{"compound": "cubic SnCl4 (tin chloride)", "space_group": "P-43m", "method": "DFT-LDA", "Poisson's ratio (Hill)": 0.277}
{"compound": "trigonal In8Te2Se3S3", "space_group": "P3m1", "system": "uniaxial strain ε = -1.6% along [1-100]", "method": "PBE+D3(BJ)", "unit cell dimension a [angstrom]": 4.008, "lattice constant c [angstrom]": 33.53, "mass per unit volume [g/cm3]": 5.309, "mean nearest-neighbour distance [angstrom]": 2.655, "shortest center-to-vertex distance in the Se coordination polyhedron [angstrom]": 2.654, "longest Se–neighbour distance in the first coordination sphere [angstrom]": 2.666}
{"compound": "tetragonal HfW2VN2 (hafnium tungsten vanadium nitride)", "space_group": "P4mm", "system": "P = 8 GPa", "method": "WC", "near-Fermi-level density of states (DOS, window half-width ≈ 0.2 eV) [states/eV per atom]": 0.407}
{"compound": "monoclinic Co2Pt2PdNi intermetallic", "space_group": "C2/m", "system": "biaxially strained by -1% in the (001) plane", "method": "DFT (PBE)", "near-Fermi-level density of states (DOS, window half-width ≈ 0.2 eV) [states/eV per atom]": 1.084, "spin polarisation near the Fermi level [%]": -59.21, "maximum site-projected spin moment [μ_B]": 1.932, "energy difference ΔE with respect to the unstrained lattice [meV per atom]": 2.869, "average in-plane stress (tensile positive) [GPa]": -3.433}
{"compound": "PbSiC2", "space_group": "P3m1", "method": "PET-OMat-S (machine-learned potential)", "enthalpy of formation [eV/atom]": 0.8}
{"compound": "tetragonal TiVO4 (titanium vanadium oxide)", "space_group": "I-4m2", "system": "P = 12 GPa", "method": "LAK", "near-Fermi-level density of states (DOS, window half-width ≈ 0.2 eV) [states/eV per atom]": 0.407, "spin polarisation near the Fermi level [%]": 99.48, "maximum site-projected spin moment [μ_B]": 0.999}
{"compound": "orthorhombic ordered W0.25Mo0.75S2", "space_group": "Imm2", "system": "biaxially strained by -1.2% in the (010) plane", "method": "DFT-LDA", "remark": "doubtful", "electron effective mass [m_e]": 0.51}
{"compound": "MgZnO2", "space_group": "P3m1", "method": "HSE06 hybrid DFT", "computed band gap [eV]": 3.6, "measured": "MgZnO2 (alloy, P63mc): band gap 4.5 eV (film)"}
{"compound": "tetragonal Cr2FeRuN (chromium iron ruthenium nitride)", "space_group": "P4/mmm", "system": "biaxially strained by +2% in the (110) plane", "method": "DFT (PBEsol)", "out-of-plane strain ε_⊥ for the (110) orientation [%]": -1.338}
{"compound": "Mg2AsBr", "space_group": "R3m", "system": "at 8 GPa", "method": "DFT (PBE)", "remark": "without LO-TO splitting", "ω_max(Γ) [1/cm]": 374}
{"compound": "trigonal Ge7C", "space_group": "P3m1", "method": "DFT-LDA", "enthalpy of formation [eV/atom]": 0.4}
{"compound": "orthorhombic ordered AlAs0.75Sb0.25", "space_group": "Pmm2", "system": "biaxially strained by -2.4% in the (100) plane", "method": "PET-MAD-S 1.6 (machine-learned potential)", "remark": "without LO-TO splitting", "ω_max(Γ) [1/cm]": 385}
{"compound": "cubic Bi2TiAlO6 (bismuth titanium aluminum oxide)", "space_group": "Fm-3m", "method": "SevenNet-l3i5 (machine-learned potential)", "remark": "without LO-TO splitting", "ω_max(Γ) [1/cm]": 773}
{"compound": "TaAsBr", "system": "sheet", "method": "MACE-MPA-0 (machine-learned potential)", "lowest optical-branch frequency at the BZ center (negative for an imaginary mode) [1/cm]": 107.0}
{"compound": "trigonal Au2Co7Sn3 intermetallic", "space_group": "P3m1", "method": "DFT (PBEsol)", "enthalpy of formation [eV/atom]": 0.1}
{"compound": "cubic TlSnF3 (thallium tin fluoride)", "space_group": "Pm-3m", "system": "P = 1.5 GPa", "method": "DFT (PBE)", "computed band gap [eV]": 0.5}
{"compound": "tetragonal Ga3P2As", "space_group": "I-4m2", "method": "DFT (PBEsol)", "computed lowest direct bandgap [eV]": 1.366}
{"compound": "Ge5Si9", "space_group": "R3m", "method": "rSCAN", "computed band gap [eV]": 0.7}
{"compound": "orthorhombic CrWGe2Si2", "space_group": "Amm2", "system": "biaxially strained by -2% in the (100) plane", "method": "MACE-MPA-0 (machine-learned potential)", "energy difference ΔE with respect to the unstrained lattice [meV per atom]": 16.89, "average in-plane stress (tensile positive) [GPa]": -10.47}
{"compound": "GaS (gallium sulfide)", "system": "two-dimensional (2D) nanosheet, uniaxial strain ε_yy = +1.5%, y in-plane and ⊥ shortest lattice vector", "method": "DFT (PBEsol)", "ionization potential (IP) [eV]": 6.2}
{"compound": "orthorhombic TiSiO4", "space_group": "Cmmm", "system": "under uniaxial strain of +4.5% in the [001] direction, other dimensions fixed", "method": "DFT (PBEsol)", "remark": "without LO-TO splitting", "ω_max(Γ) [1/cm]": 807}
{"compound": "bromellite (BeO)", "method": "GW (G₀W₀@PBE)", "computed band gap [eV]": 10.3, "measured": "band gap 10.6 eV"}
{"compound": "monoclinic LiCa4GaAs4 (lithium calcium gallium arsenide)", "space_group": "Cm", "system": "under uniaxial strain of +2.4% in the [001] direction, other dimensions fixed", "method": "DFT (PBE)", "mean nearest-neighbour distance [angstrom]": 2.696, "shortest center-to-vertex distance in the As coordination polyhedron [angstrom]": 2.481, "longest As–neighbour distance in the first coordination sphere [angstrom]": 3.126}
{"compound": "monoclinic Nb3MoSi4 (niobium molybdenum silicide)", "space_group": "Pm", "method": "MACE-MPA-0 (machine-learned potential)", "polycrystalline shear modulus in the Voigt-Reuss-Hill approximation [GPa]": 80.56, "VRH-averaged elastic modulus E [GPa]": 212.2}